First-principles data

Zn5C2Te (P-62m) by DFT-PBE => formation energy 0.3 eV/atom
Nb₃Mo₃Co₇ (R3m) by DFT-PBEsol (remark: doubtful: it includes the strain energy of another functional's geometry) => formation energy -0.1 eV/atom
BaSrTi2O6 (Fm-3m) by MS2 (remark: doubtful: it includes the strain energy of another functional's geometry) => formation energy -3.3 eV/atom
SnTa2CGe2 (I-4m2) by DFT (r2SCAN) => formation energy 0.2 eV/atom
perovskite NaSbO₃ (Pnma), Pnma symmetry before optimization by vdW-DF2 (remark: doubtful: it includes the strain energy of another functional's geometry) => formation energy -1.4 eV/atom
3R-TaS₂ by PET-OMAD-S (machine-learned potential) (remark: doubtful: it includes the strain energy of another functional's geometry) => formation energy -1.1 eV/atom [lab value: TaS2 (phase not stated): formation enthalpy -354 kJ/mol (298.15 K)]
LiCaSn (P6̄m2) by r2SCAN+SOC => formation energy -0.6 eV/atom
TiV2NbO8 (Cmmm) by SCAN (remark: doubtful: it includes the strain energy of another functional's geometry) => formation energy -2.9 eV/atom
ordered Ba₀.₅Sr₀.₅Mg₂Sb₂ (P3̄m1) by PET-MAD-S 1.6 (machine-learned potential) => formation energy -1.0 eV/atom
ordered Hf₀.₂₅Ti₀.₇₅Si₀.₅Ge₀.₅ (Pm) by DFT-PBE => formation energy -0.7 eV/atom
Ti₅MoC₆ (C2/m) by DFT (r2SCAN) => formation energy -0.9 eV/atom
MgZn4S5 (R3m) by PET-OMat-S (machine-learned potential) => formation energy -0.9 eV/atom
PtSi (P2₁3) by DFT (LDA) (remark: doubtful: it includes the strain energy of another functional's geometry) => formation energy -0.5 eV/atom [lab value: PtSi (Pnma): formation enthalpy -120 kJ/mol, or -0.62 eV/atom (298.15 K)]
ordered ZnS₀.₈Se₀.₂ (R3m) by PET-MAD-S 1.6 (machine-learned potential) => formation energy -1.0 eV/atom
ordered Ba₀.₅Ca₀.₅ZrO₃ (Amm2) by DFT-PBEsol => formation energy -3.3 eV/atom
ScIn3O6 (R-3) by SevenNet-l3i5+D3(BJ) (machine-learned potential) => formation energy -2.1 eV/atom
Ga₂AlN₂Sb (Cm) by DFT-PBE => formation energy -0.3 eV/atom
ordered PbZr₀.₅Ti₀.₅O₃ (P4mm) by DFT (r2SCAN) (remark: doubtful: it includes the strain energy of another functional's geometry) => formation energy -2.6 eV/atom
La₃Zn (Pm3̄m) by optB88-vdW => formation energy -0.1 eV/atom
Mg2GeO2Te2 (Cm) by DFT (r2SCAN) (remark: doubtful: it includes the strain energy of another functional's geometry) => formation energy -1.4 eV/atom
RhCo₄Ni (Cm) by DFT-PBE => formation energy 0.0 eV/atom
cubic PbTiO₃, Pm-3m starting model by DFT-PBEsol => formation energy -2.4 eV/atom [lab value: PbTiO3 (macedonite, P4mm): formation enthalpy -1198.7 kJ/mol (298.15 K)]
ordered Hf₀.₅Ti₀.₅TaSi₄ (Pm) by DFT (r2SCAN) => formation energy -0.4 eV/atom
GeSi3O8 (C2) by SevenNet-l3i5 (machine-learned potential) => formation energy -2.5 eV/atom